rock-salt cadmium(II) sulfide in Fm$\bar{3}$m, -1% axial strain in the [111] direction
functional: r2SCAN
mean atomic volume: 20 Å³ per atom
experimental value: unstrained CdS (F-43m): volume = 24.81 Å³/atom (diffraction)

ZnSbS3 in C2/m
functional: PET-MAD-S 1.6+D3(BJ) (machine-learned potential)
mean atomic volume: 23 Å³ per atom

low-pressure magnesium boron nitride, at a pressure of 4 GPa
functional: HSE06
mean atomic volume: 12 Å³ per atom
experimental value: Mg3BN3 (P63/mmc) at ambient pressure: volume = 12.46 Å³/atom (diffraction)

SrCaCd in P4/nmm
functional: AM05
mean atomic volume: 37 Å³ per atom

tin(II) selenide in Cmc2$_1$
functional: rev-vdW-DF2
mean atomic volume: 27 Å³ per atom
experimental value: SnSe (Fm-3m): volume = 27.27 Å³/atom (diffraction)

Sr$_2$ScSbO$_6$ in I4/m
functional: r²SCAN+rVV10
mean atomic volume: 13 Å³ per atom

titanium palladium antimonide (Ti$_6$PdSb$_2$) in P$\bar{6}$2m
functional: HISS+SOC
mean atomic volume: 18 Å³ per atom

SrNi$_2$Si$_2$N in I4/mmm, +2% axial strain in the [100] direction
functional: PBEsol
mean atomic volume: 14 Å³ per atom

CuGa2S4 in I-4
functional: PBEsol
mean atomic volume: 20 Å³ per atom

lanthanum scandium indium nitride (LaSc$_2$In$_2$N$_5$) in C2/m
functional: PBEsol
mean atomic volume: 13 Å³ per atom

BaPt$_4$Ga intermetallic in F$\bar{4}$3m
functional: SCAN+rVV10
mean atomic volume: 19 Å³ per atom

francium indium oxide (FrInO$_2$) in I$\bar{4}$2d, +2% axial strain in the [100] direction
functional: PBEsol
mean atomic volume: 21 Å³ per atom

Ti$_8$Mo$_2$NiPt intermetallic in I4/mmm, ε$_{biax}$ = -1.5% in the (100) plane
functional: EAM (force field)
mean atomic volume: 16 Å³ per atom

SrLaCuGa intermetallic in F$\bar{4}$3m
functional: r2SCAN
mean atomic volume: 27 Å³ per atom

NbNi intermetallic in P4/mmm
functional: SOGGA11
mean atomic volume: 15 Å³ per atom

calcium magnesium arsenide (CaMg$_2$As$_2$) in P$\bar{3}$m1
functional: LDA
mean atomic volume: 22 Å³ per atom
experimental value: volume = 23.26 Å³/atom (diffraction)

La$_2$Se$_2$HF in P$\bar{6}$m2
functional: SCAN
mean atomic volume: 20 Å³ per atom

hafnium ruthenium nickel silicide (HfRuNiSi$_2$) in I$\bar{4}$m2
functional: vdW-DF-C09
mean atomic volume: 14 Å³ per atom

gallium tin sulfide (Ga$_2$SnS) in I$\bar{4}$2d
functional: r2SCAN
mean atomic volume: 25 Å³ per atom

calcium zinc telluride (Ca$_2$ZnTe$_3$) in P6$_3$22
functional: PBEsol
mean atomic volume: 29 Å³ per atom

Mo$_2$RuIr$_5$Al$_4$ intermetallic in I4/mmm, -0.8% axial strain in the [100] direction
functional: r2SCAN
mean atomic volume: 14 Å³ per atom

MgHg3S3Te in Pmn21
functional: r²SCAN+SOC
mean atomic volume: 27 Å³ per atom

Pd$_2$AuZn$_3$ intermetallic in P4/mmm, at a pressure of 2.5 GPa
functional: r2SCAN
mean atomic volume: 14 Å³ per atom

Sr3Sc2Cu2O5Te2 in I4/mmm
functional: MACE-MPA-0+D3(BJ) (machine-learned potential)
mean atomic volume: 17 Å³ per atom